DFT results

delta-Al3Ni2 in P-3m1 (at 2 GPa) was studied in DFT-LDA, where its calculated band gap equals 0.00 eV.
Within r2SCAN meta-GGA, IrCuAl2 in P-6m2 (remark: doubtful) is found to have a mean Fermi velocity of 4.992 10⁵ m/s.
Ba4Te3Se in Pm-3m was studied in PET-OMAD-S (machine-learned potential), where its shear modulus (Hill average) equals 16.79 GPa, its Young's modulus (Hill average) equals 42.94 GPa, its highest zone-centre vibration of the computed cell equals 109.6 cm⁻¹, its energy of mixing from BaSe and BaTe in the Fm-3m structure equals 23.14 meV/atom, its Poisson's ratio (Hill average) equals 0.279 and its longitudinal speed of sound in a polycrystal equals 3.244 km/s.
bromellite (BeO) (at 6 GPa) was studied in PW91, where its hole mass (harmonic mean over directions) equals 1.051 m_e.
Within DFT (PBEsol), RuRhAgTi in F-43m is found to have an elastic constant C44 of 84.48 GPa and a Poisson's ratio (Hill average) of 0.420.
vacancy-ordered double perovskite Cs2SnCl6 (+0.5% biaxial strain in the (001) plane) was studied in AM05, where its calculated band gap equals 2.48 eV. Measurements on unstrained Cs2SnCl6 (Fm-3m) find an optical gap of 4.39 eV (powder, UV-vis absorption edge).
Within PET-OMAD-S (machine-learned potential), wurtzite AlN (+1% biaxial strain in the (0001) plane) is found to have a volume of 10.6 Å³ per atom. In the lab, unstrained AlN (P63mc) shows a volume of 10.43 Å³/atom (diffraction).
Within GLLB-SC, ZnSiN2 in R3m is found to have a mean electron mass of 0.26 electron masses.
Within PET-MAD-S 1.6 (machine-learned potential), AuAg2Sn in P-3m1 is found to have a bulk modulus of 87 GPa.
Within DFT (PBEsol), cubic antiperovskite Ca3NSb (+0.8% uniaxial strain along [001]) is found to have a bulk modulus of 61 GPa.
Within PET-OMat-S (machine-learned potential), TiTa2C3 in P-3m1 is found to have an energy of formation of -0.76 eV per atom.
TiWRuCu in P4mm was studied in r2SCAN+SOC, where its energy of formation equals -0.10 eV per atom.
Within PET-MAD-S 1.6 (machine-learned potential), Ga3BP4 in P-43m is found to have a shear modulus (Hill average) of 66.04 GPa, a Young's modulus (Hill average) of 160.9 GPa, a highest zone-centre vibration of the computed cell of 573.1 cm⁻¹, an energy of mixing from BP and GaP in the F-43m structure of 137.6 meV/atom, a Poisson's ratio (Hill average) of 0.218 and a Vickers hardness (empirical estimate) of 9.972 GPa.
AgHF2 in R-3m was studied in DFT (PBE) (remark: doubtful), where its hole mass (harmonic mean over directions) equals 5.117 m_e.
zinc blende BP in F-43m (+0.5% uniaxial strain along [111]) was studied in GFN1-xTB (tight binding), where its calculated smallest direct gap equals 3.117 eV. When BP (F-43m) is measured, the smallest direct gap is 4.25 eV (film, photo- and electroreflectance).
NbAs in I41md was studied in PET-OMAD-S (machine-learned potential) (remark: without LO-TO splitting), where its top optical phonon equals 271 cm⁻¹. In experiments on it, the highest zone-centre phonon is 275 cm⁻¹ (body-centred tetragonal, non-centrosymmetric (C4v), single crystal, 300 K, Raman spectroscopy).
Within DFT (PBEsol), ScAlN2 in R-3m is found to have a shear modulus (Hill average) of 164.1 GPa, a Young's modulus (Hill average) of 398.8 GPa, an elastic constant C11 of 479.5 GPa, an elastic constant C12 of 125.5 GPa and an elastic constant C13 of 94.67 GPa.
Within DFT (PBEsol), Be2TeS in P-4m2 is found to have a shear modulus (Hill average) of 50.38 GPa, a Young's modulus (Hill average) of 123.3 GPa, a highest zone-centre vibration of the computed cell of 613.6 cm⁻¹, an energy of mixing from BeTe and BeS in the F-43m structure of 99.03 meV/atom, a Poisson's ratio (Hill average) of 0.223 and a longitudinal speed of sound in a polycrystal of 5.862 km/s.
zinc blende GaAs (at 8 GPa) was studied in GW (G0W0 from PBEsol), where its calculated band gap equals 1.60 eV. When GaAs (zincblende, F-43m) at ambient pressure is measured, the band gap is 1.42 eV (300 K, spectroscopic ellipsometry).
Within PBE+SOC, TaW2Cu in F-43m is found to have an energy of formation of 0.25 eV per atom.
Within PBE+D3(BJ), beta-cristobalite SiO2 in I-42d (+1.5% biaxial strain in the (001) plane) is found to have an energy relative to the unstrained cell of 0.861 meV/atom and a mean in-plane stress, positive in tension of 0.559 GPa.
Within GW (G0W0 from PBE), PbZnSe2 in P-4m2 is found to have a calculated smallest direct gap of 1.728 eV.
CdZnSeTe in R3m was studied in HSE06 hybrid DFT, where its calculated band gap equals 0.84 eV.
rhombohedral NaN3 (+2% uniaxial strain along [0001]) was studied in DFT (PBEsol) (remark: doubtful; without LO-TO splitting), where its top optical phonon equals 2181 cm⁻¹.
LuIn3 in Pm-3m was studied in DFT (PBEsol) (remark: doubtful), where its mean Fermi velocity equals 7.262 10⁵ m/s.
rock salt SrO (+0.5% biaxial strain in the (111) plane) was studied in GLLB-SC, where its calculated smallest direct gap equals 6.961 eV. When SrO (Fm-3m) is measured, the smallest direct gap is 5.79 eV (at X, at an unstated temperature, by optical measurements, on a single crystal).
Within DFT-LDA, PbSnTe2 in R-3m is found to have a volume of 31.8 Å³ per atom.
Within DFT-LDA, Ni3Si in Pm-3m (remark: without LO-TO splitting) is found to have a top optical phonon of 349 cm⁻¹.
Within PET-OMAD-S (machine-learned potential), spinel ZnIn2O4 in Fd-3m is found to have a mean lattice thermal conductivity at 300 K of 16.40 W/(m K) and a mean lattice thermal conductivity at 300 K with a single isotope of each element of 16.61 W/(m K).
Within DFT (PBEsol), tetragonal CsAuCl3 perovskite in I4/mmm (remark: doubtful) is found to have a mean electron mass of 0.17 electron masses.
SbGaNAs in Pmm2 was studied in DFT (PBEsol), where its lowest optical phonon at the zone centre (negative if imaginary) equals 83.60 cm⁻¹.
YAlN2 in P3m1 (-2% biaxial strain in the (0001) plane) was studied in PET-OMat-S (machine-learned potential), where its volume equals 14.2 Å³ per atom.